Calculations on Mn2CoPt (Cmmm) (on the lattice of Mn2CoNi) with DFT-LDA (remark: doubtful) yield a net spin moment of 0.0 μB per atom.
Calculations on Cs2KTiF6 (Fm-3m) (-0.75% biaxial strain in the (111) plane) with MS-PBEl yield a net spin moment of 0.1 μB per atom.
Calculations on FeNb2Ga2 (P4/mbm) with r²SCAN yield a net spin moment of 0.5 μB per atom.
Calculations on MnCrB8 (P2/m) with GGA-PBEsol yield a net spin moment of 0.1 μB per atom.
With mBEEF, we obtain for CrTl (Fd-3m) a net spin moment of 0.0 μB per atom.
Calculations on Pt5Ni3 (I-4m2) with HSE yield a net spin moment of 0.6 μB per atom.
Calculations on Mn2Au3 (I4/mmm) (+3% biaxial strain in the (001) plane) with rSCAN yield a net spin moment of 1.7 μB per atom.
With GGA-PBEsol, we obtain for Mn2Rh3Ge (P63/mmc) (remark: not the ground state) a net spin moment of 1.4 μB per atom.
With rev-vdW-DF2, we obtain for V5S4Se6 (P3m1) (on the lattice of Sn5S4Se6) a net spin moment of 0.4 μB per atom.
With DFT-LDA, we obtain for FeCo2Ni9 (P4/mmm) a net spin moment of 0.9 μB per atom.
With BLYP, we obtain for LaCrC2 (Amm2) (at 8 GPa) a net spin moment of 0.3 μB per atom.
With rev-vdW-DF2, we obtain for MoTlOCl4 (C2) a net spin moment of 0.1 μB per atom.
With GGA-PBEsol, we obtain for W5Co (Cmmm) (-0.75% uniaxial strain along [100]) a net spin moment of 0.3 μB per atom.
With r²SCAN, we obtain for NpC6 (P4/mmm) (remark: not the ground state) a net spin moment of 0.0 μB per atom.
With WC, we obtain for SbRuO3 (Pm-3m) (remark: doubtful) a net spin moment of 0.2 μB per atom.
Calculations on chromium diboride (CrB2) (Cmmm) (spins up-up-down-down) with GGA-PBEsol yield a net spin moment of 0.0 μB per atom.
With DFT-LDA, we obtain for TaCo4Au (F-43m) (remark: doubtful) a net spin moment of 0.4 μB per atom.
Calculations on BaPbMnO4 (I4mm) with MS-PBEl yield a net spin moment of 0.0 μB per atom.
With HISS, we obtain for manganese aluminium boride MAB phase (+2% uniaxial strain along [001], other dimensions held) (remark: doubtful: the cells may be in different spin or electronic states, so their differences needn't come from the stated change) a net spin moment of 1.1 μB per atom.
With TASK, we obtain for Ru3Si (Fm-3m) a net spin moment of 0.8 μB per atom.
With HSE, we obtain for Cr2OSeBr2 (Pmmn) (at 1 GPa) a net spin moment of 1.0 μB per atom.
With MS-PBEl, we obtain for SrMoFeP2 (I-4m2) a net spin moment of 0.5 μB per atom.
With DFT-LDA, we obtain for Co3NiCu2 (P4mm) (-0.5% biaxial strain in the (001) plane) a net spin moment of 0.9 μB per atom.
Calculations on CoCu4In3 (P3m1) with SCAN+rVV10 yield a net spin moment of 0.2 μB per atom.
Calculations on MnFe3Co3Pt (P4mm) (-3% biaxial strain in the (001) plane, other dimensions held) with GGA-PBEsol (remark: not the ground state) yield a net spin moment of 1.7 μB per atom.
With OFR2, we obtain for NiPd2Co (I4/mmm) a net spin moment of 0.8 μB per atom.
With r²SCAN+SOC, we obtain for L10 NiFe (P4/mmm) (+6.75% shear strain between [001] and [110]) a net spin moment of 1.7 μB per atom. In experiments on unstrained Fe0.5Ni0.5 (alloy, Fm-3m), the saturation moment per atom is 1.69 μB (experimental value quoted from Swartzendruber et al.).
Calculations on HfFeBC (P4/nmm) with LDA+SOC (remark: not the ground state) yield a net spin moment of 0.3 μB per atom.
Calculations on RaMnSO6 (P312) (at 6 GPa) with HSE12s yield a net spin moment of 0.3 μB per atom.
Calculations on neptunium(IV) bromide (NpBr4) (I41/amd) (+2.25% biaxial strain in the (100) plane, other dimensions held) with HSE yield a net spin moment of 0.6 μB per atom.
Calculations on Fe7Ni3 (C2/m) with r²SCAN yield a net spin moment of 2.1 μB per atom. Experiment gives Fe0.7Ni0.3 (alloy) a saturation moment per atom of 2.272 μB (2 K, mean moment, mainly bcc with minor fcc before annealing).
With PBEsol+U, we obtain for Mg2VO3 (Immm) a net spin moment of 0.0 μB per atom.